DFT results

[DFT (PBE)] cubic AgCuIn [F-43m]: formation energy per atom = 0.09 eV/atom
[DFT-LDA] CsNa3I4 [Pm-3m]: formation energy per atom = -1.50 eV/atom
[DFT (PBE)] trigonal BaPb2As2 [P-3m1]: formation energy per atom = -0.45 eV/atom
[MACE-MPA-0+D3(BJ) (machine-learned potential)] rhombohedral ZnCS3 [R-3c]: formation energy per atom = -0.10 eV/atom
[PBE+D3] tetragonal InAl2P2As [I-4m2]: formation energy per atom = -0.46 eV/atom
[DFT (PBE)] cubic Ni2AgSi [Fm-3m] (remark: doubtful: it includes the strain energy of another functional's geometry): formation energy per atom = -0.05 eV/atom
[DFT (PBE)] hexagonal SrSi2 [P6/mmm]: formation energy per atom = -0.24 eV/atom; vs lab value: SrSi2 (I41/amd): formation enthalpy = -120.9 kJ/mol (298 K, Knudsen effusion mass spectrometry and weight loss)
[DFT (PBE)] tetragonal WTiC2 [P-4m2]: formation energy per atom = 0.02 eV/atom